{"formula": "PtPdSn4", "sg": "P4/mmm", "xc": "PET-OMat-S (machine-learned potential)", "wavenumber of the lowest-lying optical phonon at the Brillouin zone centre (negative if imaginary) [cm^-1]": 37.14}
{"formula": "cubic PbVO₃", "xc": "r2SCAN meta-GGA", "cell volume per atom [Å3/atom]": 11.7, "experiment": "PbVO3 (P4mm): volume 13.49 Å³/atom (293 K, diffraction)"}